CaAl2O4 (P21/m), Ag substituting for Ca, 1 in 4
functional: r²SCAN+D3(BJ)
theoretical maximum bandgap in the neighbourhood of the Fermi energy: 3.678 eV
theoretical gap between the highest occupied and lowest unoccupied levels: 0.847 eV

Ba<sub>2</sub>CaTcO<sub>6</sub> (I4/m)
functional: r2SCAN meta-GGA
average DOS within approximately ±0.4 eV of the Fermi level: 0.533 states/eV per atom

Ba<sub>2</sub>RuO<sub>2</sub>Se<sub>2</sub> (C2/m)
functional: HSE06 hybrid DFT
E<sub>form</sub>: -1.82 eV per atom

Ti<sub>4</sub>AlSiN<sub>2</sub> (P-6m2), (11-20) face, film 7.4 angstroms in thickness
functional: r2SCAN meta-GGA
average distance from each atom to its closest neighbor: 2.166 Å
vertical distance between the film's topmost and bottommost nuclei: 5.903 Å
min. internuclear distance: 1.925 Å

AgZn<sub>2</sub>GaSe<sub>4</sub> (Pm), selenium-site sulfur (next to 1 Ga and 3 Zn), substituted fraction x = 1/16
functional: DFT (PBEsol)
substitution energy E<sub>sub</sub>: -0.11 eV

Sn<sub>4</sub>PtS<sub>10</sub> (P-3m1), sulfur-site antimony (site 3 of 5), substituted fraction x = 1/30
functional: DFT (PBEsol)
remark: doubtful: the moment doesn't fit the electron count, so bands are partly filled on this k-mesh
total spin magnetic moment of the cell: 0.750 μB
maximum local spin moment: 0.284 μB

HfZrAsP (P-3m1), hafnium-site yttrium, substituted fraction x = 1/8
functional: r2SCAN meta-GGA
lattice parameter along the a axis: 3.751 Å
unit-cell parameter c: 12.72 Å
mean distance between the dopant and its 6 nearest neighbours: 2.750 Å
volumetric strain based on volume per atom: 1.466 %

VSe5 (Cmcm)
functional: rVV10
E<sub>form</sub>: -0.27 eV per atom

NbFeB<sub>4</sub> (P6/mmm), iron-site nickel, substituted fraction x = 1/4
functional: HSE06 hybrid DFT
remark: doubtful: it includes the strain energy of another functional's geometry
substitution energy E<sub>sub</sub>: -0.78 eV

Ag<sub>3</sub>Cu<sub>2</sub>Al<sub>3</sub> (R3m), (11-20) face, film 7.1 angstroms in thickness
functional: BEEF-vdW
remark: doubtful
average DOS within approximately ±0.2 eV of the Fermi level: 0.336 states/eV per atom

CsNa<sub>2</sub>Bi (Fm-3m), (110) face, film 5.7 angstroms in thickness
functional: HSE06 hybrid DFT
remark: doubtful: it includes the strain energy of another functional's geometry
surface energy γ: 0.10 J/m2

TlPbBr<sub>3</sub> (Cmcm), (100) face, film 8.7 angstroms in thickness
functional: PET-OMat-S (machine-learned potential)
surface energy γ: 0.14 J/m2

UCuPO (P4/nmm)
functional: MACE-MPA-0 (machine-learned potential)
cell volume per atom: 14.7 Å3/atom
lab value: volume = 14.70 Å³/atom (153 K, diffraction)

Ca<sub>2</sub>Ag<sub>3</sub>Ga<sub>4</sub>Al (P-4m2), neutral silver-site vacancy (8-fold site), simulation box of 30 atoms
functional: DFT (PBEsol)
average DOS within approximately ±0.4 eV of the Fermi level: 0.449 states/eV per atom

ε1-Cu<sub>3</sub>Ge (Pmmn), (001) face, film 9.0 angstroms in thickness
functional: r2SCAN meta-GGA
surface energy γ: 1.02 J/m2

BaSr3Zn2 (P4mm)
functional: DFT (PBEsol)
average DOS within approximately ±0.4 eV of the Fermi level: 0.898 states/eV per atom